In the lab, La2O3 (Ia-3) shows a volume of 18.62 Å³/atom (diffraction). MACE-MPA-0 (machine-learned potential) predicts that La2O3 (R-3c) has a volume of 18 Å³ per atom. HSE gives Zn3S2Se (Cmc21) a volume of 21 Å³ per atom. rev-vdW-DF2 predicts that ordered TiTe1.5Se1.5 (Pm) has a volume of 24 Å³ per atom. GGA-PBEsol gives Cu5Al4 (I4/mmm) a volume of 13 Å³ per atom. Experimentally, PbSe (Fm-3m) has a volume of 28.45 Å³/atom (120 K, diffraction). PET-OMat-S (machine-learned potential) gives PbSe (P63/mmc) a volume of 30 Å³ per atom. PBEsol+D3 gives cadmium metastannate (CdSnO3) (R3c) a volume of 13 Å³ per atom. GGA-PBEsol predicts that Co4Cu5 (I4/mmm) has a volume of 11 Å³ per atom. GGA-PBEsol gives ScAl2Te4 (Imma) a volume of 29 Å³ per atom.